Simulation summary

At the DFT (r2SCAN) level, Ta3Nb4Co6 (R-3m) shows a mean atomic volume of 14 Å^3/atom.
According to DFT (r2SCAN), AmP7 (P2_1/c) has a mean atomic volume of 20 Å^3/atom.
According to DFT (r2SCAN), La2Au3Zn4In (P-4m2) has a mean atomic volume of 21 Å^3/atom.
At the DFT (r2SCAN) level, Ti3CrB4 (Pmmm) shows a mean atomic volume of 10 Å^3/atom.
According to r2SCAN+U, Ba4Y2Cu5FeO14 (Cmmm) has a mean atomic volume of 13 Å^3/atom.
At the r2SCAN+U level, Mn2(PO4)Cl (Pna2_1) shows a mean atomic volume of 14 Å^3/atom. In the lab, Mn2(PO4)Cl (Pna21) shows a volume of 14.10 Å³/atom (diffraction).
According to DFT (r2SCAN), NiAuZn2 (P4/mmm) has a mean atomic volume of 14 Å^3/atom.
According to DFT (r2SCAN), Nb14MoRh (P4/mmm) has a mean atomic volume of 17 Å^3/atom.